1. tetragonal ordered Hf0.5Zr0.5GeO4 (No. 82), point defect H_i^{0}, periodic cell with 24 atoms: vdW-DF-C09 computed largest eigenvalue gap in the neighborhood of the Fermi level 3.503 eV, computed energy of the lowest unoccupied state relative to the highest occupied state 0.000 eV
2. monoclinic Ga6P3Sb2As (No. 5): DFT-r2SCAN average volume per atom 23.3 A^3/atom
3. monoclinic Al3Ag(001) surface (No. 12), thickness t = 9.6 Å: DFT-PBE near-Fermi-level density of states (DOS, window half-width ≈ 0.2 eV) 0.359 states/eV per atom
4. 1T-titanium ditelluride, freestanding sheet, layer count 1: DFT-r2SCAN near-Fermi-level density of states (DOS, window half-width ≈ 0.2 eV) 0.414 states/eV per atom
5. Sb2Se3 (antimony selenide), freestanding sheet: DFT-PBE cell parameter a 4.035 Å, unit-cell parameter b 10.57 Å, nearest-neighbor distance averaged over all atoms 2.696 Å, distance between the outermost atomic planes 5.824 Å, ⟨dNN⟩ for Se 2.708 Å
6. NiAs-type SnPt, point defect Ag_Pt, 12.5% Ag substitution: DFT-PBEsol near-Fermi-level density of states (DOS, window half-width ≈ 0.4 eV) 0.405 states/eV per atom
7. L10 NiFe (P4/mmm), (110) surface, 7.0 Å film: DFT-PBEsol E_vac − EF 4.73 eV
8. orthorhombic MoO3 (molybdenum trioxide) (No. 63): DFT-r2SCAN average volume per atom 14.3 A^3/atom [experimental value: MoO3 (Pnma): volume 12.68 Å³/atom (293 K, diffraction)]
9. Ga2AlN3 (R3), Si substituting for Ga (site 2 of 2), 1 in 16: DFT-PBE ΔE_sub 0.55 eV
10. Sc4InAl3N8 (P2/m): DFT-r2SCAN average volume per atom 10.5 A^3/atom
11. monoclinic Fe3MnLi4As4O16 (No. 6): DFT-r2SCAN (remark: not the ground state) ΔHf -1.70 eV per atom
12. HfZrC2 (R-3m): DFT-PBEsol cell parameter a 3.280 Å, c-axis length 32.14 Å, D_calc 9.774 g/cm^3, nearest-neighbor distance averaged over all atoms 2.316 Å, closest atom–atom distance 2.309 Å
13. cubic Au3W (No. 225): DFT-PBEsol (remark: doubtful: the cell and its end members may not have kept one structure) enthalpy of mixing ΔH_mix with respect to pure Im-3m tungsten and Im-3m gold 501.2 meV atom⁻¹
14. orthorhombic BaZrO3 (barium zirconate) (No. 65), point defect N_O (site 2 of 2), doped with 8.33% nitrogen and biaxially strained by +0.8% in the (110) plane: DFT-PBE cell parameter a 5.960 Å, unit-cell parameter b 6.027 Å, c-axis length 4.262 Å, mean distance between the dopant and its 2 nearest neighbours 2.163 Å, change in cell volume per atom 0.200 %
15. clinopyroxene magnesium metagermanate(001) surface, thickness t = 10.3 Å: DFT (LDA) (remark: doubtful: it includes the strain energy of another functional's geometry) surface energy per unit area 1.45 J m⁻²
16. tetragonal Sn2HgCdPbS5 (No. 107): DFT-PBE ΔHf -0.37 eV per atom
17. orthorhombic strontium stannate(100) surface (No. 62), thickness t = 11.6 Å: DFT-PBEsol ionization energy 5.86 eV [experimental value: SrSnO3 (Pnma): ionisation energy 8.024 eV (film, 11 nm, in situ UPS)]
18. monoclinic SnZrS4 (No. 10), freestanding sheet, 2-layer-thick film: PBE+D3(BJ) cleavage energy Ecl 0.37 J m⁻²
19. hexagonal ordered W0.25Mo0.75N (No. 187), point defect Vac_N^{0} (next to 6 Mo), supercell size: 32 atoms, reference: pure elements: PET-OMAD-S (machine-learned potential) defect formation enthalpy ΔHf 1.69 eV
20. monoclinic VZnF5 (No. 15): DFT-HSE06 computed energy gap 3.27 eV
21. 2H-tantalum disulfide (No. 194), freestanding sheet, 4-layer-thick film: SCAN near-Fermi-level density of states (DOS, window half-width ≈ 0.2 eV) 0.720 states/eV per atom
22. HgZnTe2 (P3m1), (11-20) surface, 4.4 Å film: RPBE+D3(BJ) electron affinity (EA) 2.88 eV
23. tetragonal YTaO4 (yttrium tantalate) (No. 119), (100) surface, thickness t = 6.0 Å: DFT-PBE ionization energy 5.60 eV
24. InAs, (110) film, about 9 Å thick: WC electron affinity (EA) 3.94 eV
25. orthorhombic AlNa3GeSe(010) surface (No. 46), thickness t = 6.9 Å: PET-OMat-S (machine-learned potential) surface energy per unit area 0.23 J m⁻²
26. triclinic SnSSe (No. 1), point defect Ga_Sn (next to 5 S and 1 Se), 1/8 substitution: PBE+D3(BJ) ΔE_sub 0.65 eV
27. BiSb3Se2Te4, freestanding sheet: HSE06@PBE ionization energy 5.15 eV
28. CdI2-type magnesium bromide, point defect Te_Br, -0.5% biaxial strain in the (0001) plane, 1/18 doping: PBE+D3(BJ) ΔE_sub 3.34 eV
29. tetragonal CaSrPBr(110) surface (No. 123), thickness t = 12.3 Å: DFT-HSE06 computed Eg (direct) 1.181 eV
30. LiIn (Pm-3m), (110) surface, 9.4 Å film: DFT-r2SCAN nearest-neighbor distance averaged over all atoms 2.972 Å, separation of the film's two opposite outermost atomic planes 8.141 Å, closest atom–atom distance 2.965 Å
31. trigonal Ga2NP (No. 156), point defect Ge_P, 1/9 substitution: PW91 (remark: doubtful: it includes the strain energy of another functional's geometry) ΔE_sub 1.56 eV
32. monoclinic ordered Sn0.5Ge0.5Bi2Te4 (No. 8), freestanding sheet, 2-layer-thick film: r2SCAN+D3(BJ) cleavage energy Ecl 0.36 J m⁻²